Calculated properties

Task: estimate the HSE06@PBE result for an atomically thin sheet of BiSbTe3.
Answer: ionization potential 5.44 eV

Q: What does SevenNet-l3i5 (machine-learned potential) give for YAlSe3 (P63/mmc)?
A: The enthalpy of formation is -1.25 eV per atom.

Q: What does DFT (PBE) give for CdZn3O4 (Cm) (under uniaxial strain of +1% in the [100] direction)?
A: The distance from zinc to the furthest atom in its first coordination sphere is 2.065 Å and the mean transverse normal strain is -0.369 %.

Task: estimate the PBEsol+D3 result for RbSO2F (P21/m) (+2% biaxial (001) strain at constant perpendicular cell length).
Answer: energy difference ΔE with respect to the unstrained lattice 2.955 meV per atom and mean in-plane normal stress in the tension-positive convention 1.248 GPa

Q: What does PBE+U give for Li2Fe2TeO6 (C2/m)?
A: The largest single-site spin moment (m_max) is 3.730 μB.

Q: What does DFT (PBEsol) give for PbGeSSe (Pmc21) (-1.5% biaxial (010) strain at constant perpendicular cell length)?
A: The mean NN distance is 2.520 Å, the minimum first-shell distance around Pb is 2.831 Å and the distance from lead to the furthest atom in its first coordination sphere is 3.483 Å.

Q: What does DFT (PBE) give for Hf2Au (I4/mmm) (on the lattice of Hf2Cu)?
A: The density of states N(E) averaged over approximately EF ± 0.2 eV is 0.338 states/eV per atom and the mean Fermi speed is 5.318 10⁵ m/s.

Q: What does WC give for Os4HgPb (P-6m2)?
A: The magnetic moment per atom is 0.05 μ_B/atom.

Q: What does r2SCAN meta-GGA give for 2H-CuAlO2 (P63/mmc) (-1.2% (0001) biaxial strain)?
A: The cell volume per atom is 9.7 Å³ per atom.
When unstrained CuAlO2 (P63/mmc) is measured, the volume is 9.99 Å³/atom (diffraction).

Task: estimate the DFT-LDA result for Mg8SnSiGe2 (I4/mmm).
Answer: elastic stiffness coefficient c44 44.23 GPa

Task: estimate the DFT-LDA result for Zn2SSe (P3m1).
Answer: cell volume per atom 20.0 Å³ per atom

Q: What does TPSS give for MoSiC2 (P3m1) (remark: doubtful: it includes the strain energy of another functional's geometry)?
A: The enthalpy of formation is 0.13 eV per atom.

Task: estimate the r2SCAN meta-GGA result for Cs2ClBr (P4/mmm).
Answer: lowest zone-center optical phonon frequency (negative if imaginary) 42.24 cm⁻¹

Task: estimate the WC result for Li2BiNbO6 (R-3).
Answer: theoretical Eg^dir 1.333 eV

Q: What does DFT-LDA give for matlockite (PbFCl) (P4/nmm)?
A: The cell volume per atom is 18.9 Å³ per atom.
When it is measured, the volume is 20.40 Å³/atom (diffraction).

Q: What does DFT (PBE) give for Ga4AlAs3Sb2 (Cm) (-1.6% (001) biaxial strain)?
A: The energy difference ΔE with respect to the unstrained lattice is 4.778 meV per atom and the mean in-plane normal stress in the tension-positive convention is -1.792 GPa.